formula; symmetry; case; functional; remark; result; experiment
purple plague (Al2Au); Fm-3m; substitutional tin impurity at the gold site, Sn doping level: 12.5%; PBEsol; -; mean density of states in a window of roughly ±0.4 eV centred on E_F 0.240 states/eV per atom; -
BaYCuNiO5; P4mm; neutral Y vacancy, 36-atom cell, from the pure elements; PBEsol; -; defect formation enthalpy ΔH_f 10.51 eV; -
AgAu2InSb2; P-4m2; neutral antimony monovacancy (site 2 of 2), 24-atom supercell; HSEsol; -; mean density of states in a window of roughly ±0.4 eV centred on E_F 0.311 states/eV per atom; -
Co2FeGeSi; Pmma; -; PBEsol; -; "mean density of states in a window of roughly ±0.4 eV centred on E_F 0.833 states/eV per atom; spin polarisation in the vicinity of the Fermi level -29.98 %; largest on-site spin moment 2.103 Bohr magnetons; mixing enthalpy with respect to Pmma FeCo2Ge2 and Pmma FeCo2Si2 12.86 meV per atom"; -
MgTaTi; P4/nmm; substitutional molybdenum impurity at the tantalum site, 1-in-8 replacement; r²SCAN+SOC; -; mean density of states in a window of roughly ±0.4 eV centred on E_F 0.897 states/eV per atom; -
Cu2In; Cmcm; neutral antisite copper on the indium sublattice, 36-atom supercell; r2SCAN; -; mean density of states in a window of roughly ±0.4 eV centred on E_F 0.273 states/eV per atom; -
AgCaGe2; Pnma; substitutional yttrium impurity at the calcium site, 1-in-8 replacement; PET-MAD-S 1.6 (machine-learned potential); -; substitution energy E_sub -0.26 eV; -
Mo6V; R-3m; (10-11)-oriented surface, 11.2 Å thick film; r2SCAN; -; workfunction 3.92 eV; -
AlTi5Zn4; P4/mmm; (110)-oriented surface, 7.9 Å thick film; HISS; -; "mean density of states in a window of roughly ±0.2 eV centred on E_F 0.314 states/eV per atom; spin polarisation in the vicinity of the Fermi level -16.83 %; largest on-site spin moment 1.579 Bohr magnetons"; -
N3Sc2Y; P-3m1; substitutional zirconium impurity at the scandium site, 1-in-8 replacement; PET-OMat-S (machine-learned potential); -; substitution energy E_sub -0.40 eV; -
AlIr6Rh6Ti3; Fmm2; -; PET-OMAD-S (machine-learned potential); -; E_form -0.62 eV atom⁻¹; -
BaLaO; P4/nmm; substitutional gadolinium impurity at the lanthanum site, 1-in-8 replacement; SevenNet-l3i5 (machine-learned potential); -; substitution energy E_sub 0.03 eV; -
Al3CoLa3Sn2; P-62m; (10-10)-oriented surface, 19.2 Å thick film; HSE12s; -; workfunction 3.17 eV; -
scheelite-type MoO4Pb; -; -; PET-OMat-S (machine-learned potential); -; "Voigt–Reuss–Hill shear modulus 22.85 GPa; E_Hill 61.48 GPa; C11 98.08 GPa; C12 61.13 GPa; C13 48.22 GPa; C33 87.54 GPa"; shear modulus 24.45 GPa (298 K, Hill average from single-crystal elastic constants, ultrasonic pulse), Young's modulus 66 GPa, C11 109.2 GPa (experiment of Coquin 1971), C12 68 GPa (ultrasound velocities), C13 52 GPa (single crystal), C33 91.7 GPa (single crystal)
Cs2SnHg2Te4; C2/m; -; PBEsol; -; compression modulus 21 GPa; -
F6MgMn2; R-3; -; SCAN+rVV10; -; magnetization M 1.11 μB per atom; -
AuHfN; -; film with its surfaces parallel to the (010) planes, ~10 Å thick, indexed on the ordered crystal's axes, outermost Au replaced by Ag; TM; -; calculated E_g 0.00 eV; -
Cu4InLa; F-43m; substitutional barium impurity at the lanthanum site, 1-in-4 replacement; r2SCAN; -; "lattice parameter a 7.403 angstrom; mean dopant-site bond length (CN = 16) 3.158 angstrom; ΔV_atom/V_atom 1.609 %"; -
Ag5Cu2FePd; Fmm2; -; MACE-MPA-0 (machine-learned potential); -; "polycrystalline shear wave velocity 1.900 km s⁻¹; Debye temperature (elastic) 253.1 K"; -
IrPd7; Fm-3m; neutral iridium monovacancy, 32-atom supercell; r2SCAN; -; "mean radial displacement of the defect's first coordination shell (positive outward) 0.006 angstrom; max. displacement of host atoms 0.006 angstrom"; -
AlFeGe; P4/nmm; -; HISS; -; mean density of states in a window of roughly ±0.2 eV centred on E_F 0.294 states/eV per atom; -
HMnCl3; P-1; -; LDA; "not the ground state; doubtful"; direction-averaged hole mass m_h (harmonic mean) 1.458 m_0; -
Cd3Mg2STe4; Imm2; -; HSE06; -; calculated E_g 1.78 eV; -
Sc4RuZnGa2; R-3m; (10-10) surface, 6.7 Å film; r2SCAN; -; workfunction 3.52 eV; -